Computed values

Within PBE, hexagonal-diamond Ge in P63/mmc, #194 is found to have a unit-cell parameter a of 4.064 Å, a c lattice constant of 6.699 Å, a ρ of 5.035 g/cm^3, an average nearest-neighbor distance of 2.493 Å, a minimum first-shell distance around Ge of 2.493 Å and a longest Ge bond length in the first coordination shell of 2.507 Å. Experimentally, Ge (P63/mmc) has a = 3.986, c = 6.577 Å (nanostructure, synchrotron X-ray diffraction). Experimentally, Ge (diamond cubic, Fd-3m) has a density of 5.323 g/cm³ (293 K).

Within SevenNet-0 (machine-learned potential), CoNb3S6 in P6322, #182 ((0001)-plane biaxial strain: +3%, cell clamped out of plane) is found to have a ΔE vs. the undeformed cell of 22.09 meV/atom and a half-trace of the in-plane stress tensor (compression negative) of 6.591 GPa.

Within PBE, NbMoCN in R3m, #160 ((0001)-plane biaxial strain: -3%, cell clamped out of plane) is found to have a density of states N(E) averaged over approximately EF ± 0.2 eV of 0.387 states/eV per atom, a mean Fermi speed of 5.496 10⁵ m/s, a ΔE vs. the undeformed cell of 46.96 meV/atom and a half-trace of the in-plane stress tensor (compression negative) of -23.74 GPa.

Within PBE, CuSO4 in F-43m is found to have a formation enthalpy of -0.9 eV per atom. As measured, CuSO4 (Pnma) has a formation enthalpy of -184 kcal/mol (298 K, anhydrous crystalline).

ZrSi in Cmmm (started as Pmm2) was studied in revPBE, where its atomic volume equals 19 Å³/atom. Measurements on ZrSi (Cmcm) find a volume of 17.49 Å³/atom (diffraction).

Within revTPSS, RuPd2Ni3Si3 in Amm2, #38 is found to have a density of states N(E) averaged over approximately EF ± 0.2 eV of 0.465 states/eV per atom.

Within PBE, WTi3O8 in C2/m, #12 ((010) in-plane biaxial strain of +0.75%) is found to have a calculated electronic band gap of 0.0 eV.

Ga5AlPAs5 in Pm, #6 was studied in GFN1-xTB (tight binding), where its atomic volume equals 23 Å³/atom.

A sheet of Ge2SSe was studied in PBE, where its electron affinity (EA) equals 3.4 eV.

A 2D form of WMoTe2S2 (in-plane strain: +1.2%, biaxial) was studied in optB88-vdW, where its density of states N(E) averaged over approximately EF ± 0.2 eV equals 0.344 states/eV per atom, its ΔE vs. the undeformed cell equals 4.256 meV/atom and its mean in-plane 2D stress (positive = tensile) equals 1.489 N/m.

Within PBEsol, SrTiO3 in P4mm, #99 is found to have a total-energy difference E − E_Amm2 of 0.05 meV/atom.

Within MACE-MPA-0 (machine-learned potential), Zn3S2Se in P3m1, #156 ((0001) in-plane biaxial strain of +2.4%) is found to have a ΔE vs. the undeformed cell of 9.803 meV/atom and a half-trace of the in-plane stress tensor (compression negative) of 2.945 GPa.

Fe2CoNi in Pmma was studied in SevenNet-l3i5 (machine-learned potential), where its K0 equals 220 GPa.

MgPbGe2N4 in Cm, #8 was studied in PBE0@PBE, where its calculated smallest direct gap equals 3.138 eV.

LaRhGe3 in I4mm, #107 was studied in PBE+SOC (remark: doubtful: it includes the strain energy of another functional's geometry), where its formation enthalpy equals -0.8 eV per atom.

Within PBE, TiSi2C3 in P3m1, #156 (remark: doubtful: it includes the strain energy of another functional's geometry) is found to have a formation enthalpy of -0.2 eV per atom.

MoSTe in R3m, #160 was studied in HSE06@PBE, where its calculated smallest direct gap equals 2.010 eV.

Within PBEsol, MnW2Si in Fm-3m, #225 (remark: not the ground state) is found to have a density of states N(E) averaged over approximately EF ± 0.2 eV of 0.972 states/eV per atom, a mean Fermi speed of 3.660 10⁵ m/s, a near-EF spin polarization of 42.41 %, a c11 of 217.9 GPa, a c12 of 289.2 GPa and a c44 of 128.6 GPa.

IrCuAl4 in P4/mmm was studied in PBE, where its density of states N(E) averaged over approximately EF ± 0.2 eV equals 0.416 states/eV per atom.

Within PET-OMat-S (machine-learned potential), Li3CuB4C4 in P2/m, #10 (uniaxial strain ε = +3% along [001]) is found to have an atomic volume of 8 Å³/atom.

δ′-NbN in P63/mmc, #194 ((0001) in-plane biaxial strain of -0.8%) was studied in MACE-MPA-0 (machine-learned potential), where its ΔE vs. the undeformed cell equals 2.447 meV/atom and its half-trace of the in-plane stress tensor (compression negative) equals -4.542 GPa.

HfZr3Si4O4 in I4mm, #107 was studied in MACE-MPA-0 (machine-learned potential), where its lowest zone-centre optic mode frequency (negative when imaginary) equals 83.37 cm^-1.

KYCu10 in P6/mmm, #191 was studied in PET-OMAD-S (machine-learned potential), where its lowest zone-centre optic mode frequency (negative when imaginary) equals 78.78 cm^-1.

Within revPBE+D3(BJ), Sn2GeSiO8 in P2/m, #10 ((001) in-plane biaxial strain of +4.5%) is found to have an electron effective mass of 0.18 m₀.